Q: What does rev-vdW-DF2 give for a freestanding sheet of Zn₂PBr (remark: doubtful)?
A: The ionization potential (IP) is 4.38 eV.

Experiment gives Mg0.5Zn0.5O (alloy) a band gap of 4.5 eV (film).
Q: What does DFT (PBE) give for the neutral Liᵢ defect in ordered Mg₀.₅Zn₀.₅O in R3̄m, no. 166 (-1.6% biaxial strain in the (0001) plane (cubic {111}), 28-atom supercell)?
A: The calculated widest band gap in the vicinity of the Fermi level is 2.510 eV and the calculated E_LUMO − E_HOMO is 0.000 eV.

In the lab, GaP (P63mc) shows a band gap of 2.19 eV (nanostructure, film, 10 K, photoluminescence excitation).
Task: estimate the PBE0@PBE result for a neutral P-on-Ga antisite in wurtzite GaP in P63mc (under -1.5% of biaxial strain in the (0001) plane, 36-atom cell).
Answer: calculated widest band gap in the vicinity of the Fermi level 1.143 eV and calculated E_LUMO − E_HOMO 1.143 eV

Task: estimate the WC result for the (100) surface of Mn2As in P4/nmm (8.9 Å film) (remark: doubtful: it includes the strain energy of another functional's geometry).
Answer: surface energy σ 1.75 J/m2

Q: What does AM05 give for κ-Fe₃AlC?
A: The volume is 10.1 A^3/atom.

Q: What does DFT (PBEsol) give for MgZn₃Si₄O₁₂ in C2, no. 5?
A: The calculated energy band gap is 3.67 eV.

Task: estimate the DFT (PBE) result for cubic Rb₃Bi.
Answer: ΔEf -0.32 eV atom⁻¹

Task: estimate the r²SCAN+D3(BJ) result for the As_Se defect (site 2 of 4) in WSSe in P3m1, no. 156 (substitution level 1/12) (remark: doubtful: it includes the strain energy of another functional's geometry).
Answer: substitutional energy 1.62 eV